Simulation summary

[PBEsol] famatinite Cu3SbS4 (space group I-42m, No. 121), Ge_Sb, 1 out of 4: electronic DOS in a window of about ±0.4 eV centered on the Fermi energy = 0.329 states/eV per atom
[PBE] InBP2 (space group P3m1), Si substituting for In, 11.1% Si (remark: doubtful): electronic DOS in a window of about ±0.4 eV centered on the Fermi energy = 0.154 states/eV per atom
[PBE] B27 titanium monosilicide, neutral V_Si, simulation box of 32 atoms: electronic DOS in a window of about ±0.4 eV centered on the Fermi energy = 0.577 states/eV per atom
[PBEsol] InGaNAs (space group R3m, No. 160), neutral In_Ga, simulation box of 28 atoms: electronic DOS in a window of about ±0.4 eV centered on the Fermi energy = 0.302 states/eV per atom
[optB88-vdW] rock-salt hafnium carbide, Ti_Hf, 1 out of 16: electronic DOS in a window of about ±0.4 eV centered on the Fermi energy = 0.142 states/eV per atom
[RPBE] Hf2Zr3NbN6 (space group P2/m, No. 10), S_N (next to 1 Hf, 1 Nb and 4 Zr), 1 out of 12: electronic DOS in a window of about ±0.4 eV centered on the Fermi energy = 0.326 states/eV per atom
[PBE] MAX-phase Mo2GaC, N_C, N doping level: 25%: electronic DOS in a window of about ±0.4 eV centered on the Fermi energy = 0.612 states/eV per atom
[r2SCAN] ordered Hf0.25Zr0.25Ti0.5Si2 (space group Cm, No. 8): electronic DOS in a window of about ±0.4 eV centered on the Fermi energy = 0.250 states/eV per atom
[r2SCAN] Ca2Pb3SnSb2 (space group P-4m2): electronic DOS in a window of about ±0.4 eV centered on the Fermi energy = 0.499 states/eV per atom
[PBEsol] Nb4AlC3 (space group P63/mmc), Zn substituting for Al, 25% Zn (remark: doubtful: the average over energy may be far from the value at the Fermi level itself, and can even change the other way): electronic DOS in a window of about ±0.4 eV centered on the Fermi energy = 0.294 states/eV per atom
[RPBE] LiMnAs (space group P4/nmm, No. 129) (remark: not the ground state): electronic DOS in a window of about ±0.4 eV centered on the Fermi energy = 0.637 states/eV per atom, spin polarization near the Fermi level = -24.77 %, largest on-site spin moment = 1.918 Bohr magnetons [measured: LiMnAs (tetragonal, antiferromagnetic, P4/nmm): ordered moment = 3.72 μB (for Mn, 1.6 K, neutron powder diffraction)]
[PBE] AuGaTe2 (space group P3m1, No. 156), neutral Ga_i, simulation box of 36 atoms: electronic DOS in a window of about ±0.4 eV centered on the Fermi energy = 0.304 states/eV per atom
[r2SCAN] Sn2CGe (space group R3m, No. 160): electronic DOS in a window of about ±0.4 eV centered on the Fermi energy = 0.177 states/eV per atom
[r2SCAN] Mn (manganese) (space group Fm-3m, No. 225), Ni_Mn, 1 out of 27 (remark: doubtful): electronic DOS in a window of about ±0.4 eV centered on the Fermi energy = 1.333 states/eV per atom
[PBEsol] TaMoN2 (space group P3m1, No. 156), neutral H_i, simulation box of 32 atoms: electronic DOS in a window of about ±0.4 eV centered on the Fermi energy = 0.310 states/eV per atom
[PBE] Ti2NbVN4 (space group Pmmm), H substituting for N (next to 2 Nb and 4 Ti), 25% H: electronic DOS in a window of about ±0.4 eV centered on the Fermi energy = 0.567 states/eV per atom
[PBE] TiGaO3 (space group R3c, No. 161): electronic DOS in a window of about ±0.4 eV centered on the Fermi energy = 0.536 states/eV per atom, spin polarization near the Fermi level = 93.52 %, largest on-site spin moment = 0.998 Bohr magnetons
[PBEsol] ThSi (space group Pnma): electronic DOS in a window of about ±0.4 eV centered on the Fermi energy = 0.766 states/eV per atom
[r2SCAN] SnCuO2, Sb substituting for Cu in a sheet, 25% Sb (remark: doubtful: the average over energy may be far from the value at the Fermi level itself, and can even change the other way): electronic DOS in a window of about ±0.4 eV centered on the Fermi energy = 0.163 states/eV per atom
[PBEsol] ordered NaZnAs0.5Sb0.5 (space group P4mm, No. 99) (remark: doubtful): electronic DOS in a window of about ±0.4 eV centered on the Fermi energy = 0.071 states/eV per atom
[rVV10] TaMo3Se8 (space group Cm, No. 8): electronic DOS in a window of about ±0.4 eV centered on the Fermi energy = 0.368 states/eV per atom
[vdW-DF2] Ti2HfCN2 (space group P3m1), neutral Hf vacancy, 24-atom cell: electronic DOS in a window of about ±0.4 eV centered on the Fermi energy = 0.275 states/eV per atom
[LDA] Ta2WTiSi4 (space group Pmm2), neutral Ta vacancy (next to 6 Si, 2 Ta and 4 W), 32-atom cell: electronic DOS in a window of about ±0.4 eV centered on the Fermi energy = 0.576 states/eV per atom
[PBEsol] B8 aluminum phosphide, As_P, -0.5% biaxial strain in the (0001) plane, 1/36 doping (remark: doubtful): electronic DOS in a window of about ±0.4 eV centered on the Fermi energy = 0.172 states/eV per atom